DFT results

With r2SCAN, we obtain for CsInCl3 in I4/m a cohesive energy of 3.11 eV atom⁻¹.

With r2SCAN+U, we obtain for rock-salt SmTe in Fm-3m (4f electrons in the valence) an enthalpy of formation of -2.00 eV atom⁻¹.

Calculations on Tl3VS4 in I-43m with HSE06, corrected for spin-orbit coupling yield an enthalpy of formation of -0.61 eV atom⁻¹.

With vdW-DF3-opt2, we obtain for half-Heusler LuPtBi in F-43m a longitudinal velocity of sound of 3.41 km s⁻¹, a shear-wave speed of 1.77 km s⁻¹ and a Debye temp. of 204 K. In experiments on it, the Debye temperature is 190 K (cubic half-Heusler, calorimetric, specific heat).

Calculations on CuSiO3·H2O dioptase with r2SCAN+U (remark: in its own antiferromagnetic order) yield a net magnetic moment μ of 0.00 μB/atom.

With PBE0, we obtain for kyawthuite (BiSbO4) a calculated band gap of 5.02 eV.

Calculations on Pb3(B3O7)(NO3) in #62 with LAK yield a V/N of 14.0 Å³/atom. In experiments on it, the volume is 13.46 Å³/atom (293 K, diffraction).

Calculations on BiCu3S3 in #19 with MS2 (remark: it relaxed far from the starting structure) yield an enthalpy of formation of -0.15 eV atom⁻¹. When BiCu3S3 (P212121) is measured, the formation enthalpy is -209.9 kJ/mol (powder, 298 K, EMF with solid electrolyte).

Calculations on wurtzite-derived Zn2PN3 with PBE yield an enthalpy of formation of -0.35 eV atom⁻¹.

Calculations on Ni3S4 in #227 with r2SCAN-L yield a net magnetic moment μ of 0.00 μB/atom.

Calculations on manganocolumbite (MnNb2O6) with BLYP yield a high-frequency dielectric constant ε∞ of 6.68.

Calculations on In2Te3 in #44 with PBE+D3 yield a V/N of 35.2 Å³/atom. Experiment gives In2Te3 (F-43m) a volume of 35.18 Å³/atom (diffraction).